DFT results

CuNb2S4 (No. 26) / PBE / volume 19 A^3/atom
CsK2P (No. 225) / r2SCAN / volume 33 A^3/atom
Mn2O3(OH) (No. 12) / r²SCAN+U / volume 9 A^3/atom
NaBaVO4 (No. 9) / r²SCAN+rVV10 / volume 16 A^3/atom
Rb7O2F3 (C2/m), no spin / r²SCAN+rVV10 / volume 25 A^3/atom
VNi2B4 (No. 71) / r2SCAN / volume 8 A^3/atom
LiAlSiO4 (Pc) / HSE06 / volume 12 A^3/atom; vs experimental value: LiAlSiO4 (Pna21): volume = 11.54 Å³/atom (diffraction)
CuNi2O3 (No. 12) / r²SCAN+U / volume 9 A^3/atom
ScUTe3 (No. 63) / PBE / volume 30 A^3/atom
MnRuO4 (No. 109) / r2SCAN / volume 10 A^3/atom
Ti2TcNi (No. 225) / r2SCAN / volume 14 A^3/atom
KLuTe2 (P63/mmc) / HSE06 / volume 35 A^3/atom